Computed values

With CHGNet 0.3.0 (machine-learned potential), we obtain for CoNiSi4 (R-3m, no. 166) ((10-10) in-plane biaxial strain of -1%) a volume per atom of 13.0 Å³/atom.
With PBEsol, we obtain for AuMn (Pm-3m, no. 221) (remark: not the ground state) a volume per atom of 15.7 Å³/atom.
With PBEsol, we obtain for ordered InBr0.25Cl0.25I0.5 (Cm, no. 8) (under 0.5 GPa) a volume per atom of 31.4 Å³/atom.
Calculations on W4S3Se5 (P3m1) with PET-OMat-S+D3(BJ) (machine-learned potential) yield a volume per atom of 19.0 Å³/atom.
Calculations on ordered Sr0.5Ca0.5Hf0.5Zr0.5O3 (F-43m, no. 216) (under 6 GPa) with PET-OMat-S (machine-learned potential) yield a volume per atom of 13.7 Å³/atom.
Calculations on β′-MoO3 ((001) in-plane biaxial strain of -1%) with PBEsol yield a volume per atom of 13.4 Å³/atom. Experiment gives unstrained MoO3 (P21/c) a volume of 13.34 Å³/atom (diffraction).
With PBE, we obtain for ordered Sn0.1Si0.4Ge0.5 (R3m, no. 160) a volume per atom of 23.4 Å³/atom.
With PET-MAD-S 1.6 (machine-learned potential), we obtain for CsKTeCl6 (F-43m, no. 216) ((111) in-plane biaxial strain of +1.5%) a volume per atom of 31.6 Å³/atom.
With SevenNet-l3i5 (machine-learned potential), we obtain for TiTaCN (R3m) (at 2 GPa) a volume per atom of 10.5 Å³/atom.
Calculations on ordered Na0.8Li0.2F (I4/mmm, no. 139) with r2SCAN yield a volume per atom of 11.4 Å³/atom.
With PBE, we obtain for Cd2SO4 (P2/c, no. 13) a volume per atom of 17.8 Å³/atom.
Calculations on MgGeAs2 (R-3m, no. 166) with PET-OMat-S (machine-learned potential) yield a volume per atom of 20.5 Å³/atom.
With PBEsol, we obtain for In3Al3AsSb5 (Pmm2, no. 25) ((001) in-plane biaxial strain of +1%) a volume per atom of 30.9 Å³/atom.
Calculations on WC-type NbN with PBE yield a volume per atom of 10.9 Å³/atom. When NbN (P-6m2) is measured, the volume is 10.44 Å³/atom (diffraction).
Calculations on Ca3LaTa3O12 (R3m) with AM05 yield a volume per atom of 12.6 Å³/atom.
Calculations on ordered InAs0.5Sb0.5 (P-4m2, no. 115) ((100) in-plane biaxial strain of -0.75%) with PBE yield a volume per atom of 32.7 Å³/atom.
With rev-vdW-DF2, we obtain for HfTaGe2 (P4/mmm, no. 123) a volume per atom of 19.0 Å³/atom.
With PBEsol, we obtain for Y4BiAsO4 (C2/m, no. 12) a volume per atom of 18.7 Å³/atom.
With PBEsol, we obtain for Cd3B2Ge3C2 (P-6m2, no. 187) (under 3 GPa) a volume per atom of 14.8 Å³/atom.
Calculations on zinc-blende ZnS with PBEsol yield a volume per atom of 19.3 Å³/atom. In experiments on ZnS (F-43m), the volume is 19.09 Å³/atom (diffraction).
With PBEsol, we obtain for AlB5N4Sb2 (Cm) a volume per atom of 13.8 Å³/atom.
With PBEsol, we obtain for ordered CuIn0.5Al0.5O2 (C2/m, no. 12) ((001) in-plane biaxial strain of +1%) a volume per atom of 11.9 Å³/atom.
Calculations on Ba4Sc2Ni2O9 (Fmmm) with PBE+U yield a volume per atom of 16.4 Å³/atom.
Calculations on ordered SrHf0.5Zr0.5O3 (Amm2, no. 38) with r2SCAN yield a volume per atom of 14.1 Å³/atom.